With r²SCAN, we obtain for Co2CrVO6 (space group C2, monoclinic) a net magnetic moment of 0.00 μB/atom. Calculations on Fe3Sn (space group Fm-3m, cubic) with LDA yield a net magnetic moment of 1.62 μB/atom. Experimentally, Fe3Sn (P63/mmc) has a net moment of 1.7 μB/atom (at 2 K, by SQUID magnetometry, on a single crystal). Calculations on KLuMn2F8 (space group I422, tetragonal) with PBE+U yield a net magnetic moment of 0.00 μB/atom. Calculations on TiReS4 (space group P-6m2) with vdW-DF yield a net magnetic moment of 0.02 μB/atom. Calculations on Gd2Mn12As3P4 (space group P-6) with PBE+U yield a net magnetic moment of 0.51 μB/atom. With LDA+U, we obtain for Hf2TiVO8 (space group Cm, monoclinic) (uniaxial [001] strain of -2.25%) a net magnetic moment of 0.08 μB/atom. With rSCAN, we obtain for NdAu2Ge2 (space group I4/mmm, tetragonal) a net magnetic moment of 0.67 μB/atom. With GGA-PBE, we obtain for Co4Al3Fe (space group P4/mmm, tetragonal) (P4/mmm configuration, 33% heteroatomic pairs) a net magnetic moment of 0.66 μB/atom. Calculations on LaRu3Pb2 (space group P6/mmm) with RPBE yield a net magnetic moment of 0.20 μB/atom. With GGA-PBEsol, we obtain for MnFePd3Ni3 (space group P-4m2) (remark: doubtful) a net magnetic moment of 1.21 μB/atom. Calculations on Mn2IrCoGe2 (space group P-6m2) with optB88-vdW yield a net magnetic moment of 0.99 μB/atom. With mBJ, we obtain for KFeTe2 (space group C2/c, monoclinic) ((010) biaxial strain, ε = +3%) a net magnetic moment of 0.00 μB/atom. With LDA, we obtain for Mg2Mn2SSeTe2 (space group P4mm) (remark: not the ground state) a net magnetic moment of 1.22 μB/atom. Calculations on CoNiAl2 (space group P4/mmm, tetragonal) (+4.5% shear, axes [100] and [001]) with GGA-PBE yield a net magnetic moment of 0.14 μB/atom. With PBE+U, we obtain for In2Mn2N3Cl3 (space group P-6m2) (on the lattice of Y2Mn2N3Cl3) a net magnetic moment of 0.79 μB/atom. With PBE+D3(BJ), we obtain for W2MoReSe8 (space group P3m1) (-2.25% biaxial strain in the (10-10) plane) a net magnetic moment of 0.00 μB/atom. With LAK, we obtain for Sr2Mn2O5 (space group P4/mmm, tetragonal) (in the ferromagnetic phase) a net magnetic moment of 0.77 μB/atom. With PBE+U, we obtain for Ca4Ni6SO16 (space group Fmm2) a net magnetic moment of 0.00 μB/atom. With HSE, we obtain for TiVO4 (space group P21/c) (-1.5% biaxial strain in the (001) plane) a net magnetic moment of 0.17 μB/atom. Calculations on Li5Cr4MnO10 (space group R-3m, rhombohedral) with r²SCAN yield a net magnetic moment of 0.80 μB/atom. Calculations on Co4InGe (space group P-6m2, hexagonal) with GGA-PBE yield a net magnetic moment of 0.67 μB/atom. With GGA-PBE, we obtain for barium hypomanganate (space group R-3m, rhombohedral) a net magnetic moment of 0.31 μB/atom. Calculations on MnFePtNi5 (space group P4/mmm) (-2% biaxial strain in the (100) plane) with optB88-vdW yield a net magnetic moment of 1.20 μB/atom. Calculations on Fe3AsO7 (space group R3m, rhombohedral) (in the ferromagnetic phase) with PBE+U yield a net magnetic moment of 1.36 μB/atom.